First-principles data

With r2SCAN meta-GGA, we obtain for tetragonal CuRh2O4 a modulus of rigidity of 48 GPa and a Young modulus of 132 GPa. With r2SCAN meta-GGA, we obtain for Sr3N2 in Ia-3 a bulk modulus of 55 GPa. Calculations on a (10-11)-oriented surface of Zr5Sn4 in #193 with r2SCAN meta-GGA yield a surface energy σ of 1.51 J m⁻². Calculations on Cd4Se3S in #31 with r2SCAN+rVV10 yield a crystallographic density Dx of 5.42 g/cm^3, a signed distance to the hull of all other phases (positive above) of 2 meV atom⁻¹ and a cohesive energy (E_coh) of 2.79 eV/atom. Calculations on SrCaFe4O7 in #9 with derived from the RPA on the spins' coupling (on r2SCAN+U's orbitals) yield a RPA stabilization energy of the lowest antiferro- or ferrimagnetic order over FM of 121 meV per magnetic atom. With DFT (PBEsol), we obtain for Th3B2C3 in #10 a net magnetization of 0.00 μB per atom. With an independent-particle absorption spectrum (r2SCAN, shifted to G0W0's gap), we obtain for Mg6GeO8 in #225 (gap: G0W0, wavelength: 150, thickness: 500) a calculated absorption onset relative to the band gap of 0.00 eV, a refractive index at 150 nm of 1.95 and a Δn(150 nm) of 0.000. With r2SCAN+U, we obtain for Zn2V3O8 in #186 a crystallographic density Dx of 4.99 g/cm^3 and a signed distance to the hull of all other phases (positive above) of 35 meV atom⁻¹. Calculations on Nb4GaC2 in Cmcm with r2SCAN meta-GGA yield a ΔHf of -0.59 eV/atom. With r2SCAN meta-GGA, we obtain for Sr2Ni5Cu12 in R-3m a site magnetic moment (max.) of 0.40 μ_B, a saturation magnetic polarisation Js of 0.05 T, an absolute DOS spin polarization at EF of 9 % and a magnetic energy difference ΔE = E_other − EFM (lowest-energy other order) of 7 meV per magnetic atom. With r2SCAN meta-GGA, we obtain for a (001)-oriented surface of Ca2PtSi2 in #71 a surface energy σ of 0.93 J m⁻². Calculations on Ti3VMo in #160 with r2SCAN meta-GGA yield a site magnetic moment (max.) of 1.56 μ_B, a saturation magnetic polarisation Js of 0.00 T, an absolute DOS spin polarization at EF of 0.00 % and a magnetic energy difference ΔE = E_other − EFM (lowest-energy other order) of -5 meV per magnetic atom. Calculations on marcasite FeS2 in Pnnm with r2SCAN meta-GGA yield an average volume per atom of 13.5 Å³/atom. When it is measured, the volume is 13.61 Å³/atom (diffraction). With r2SCAN meta-GGA, we obtain for CaGe4O9 in #5 an average volume per atom of 12.1 Å³/atom. Calculations on Ba6Ni5O15 in #155 with r2SCAN+U yield a crystallographic density Dx of 6.21 g/cm^3 and a signed distance to the hull of all other phases (positive above) of -4 meV atom⁻¹. Calculations on MgPt3O6 in #65 with r2SCAN meta-GGA yield a bulk modulus of 212 GPa.